Computed values

In experiments on unstrained ZnO (P63mc), the volume is 11.90 Å³/atom (298 K, diffraction). Calculations on B3 zinc(II) oxide (+0.8% uniaxial strain along [111]) with PBE+D3(BJ) yield a V/N of 12.2 Å³/atom. With MACE-MPA-0 (machine-learned potential), we obtain for the copper zinc hafnium selenide Cu2ZnHfSe4 (No. 82) an incompressibility of 57 GPa.